In the lab, Mn3V2Si3O12 (Ia-3d) shows a volume of 10.35 Å³/atom (diffraction). Calculations on momoiite (Mn3V2Si3O12) with r2SCAN+U yield an atomic volume of 10 Å3/atom.
Calculations on orthorhombic ordered Cd0.2Zn0.8Se0.8S0.2 (space group #44) with r2SCAN+rVV10 yield an atomic volume of 23 Å3/atom.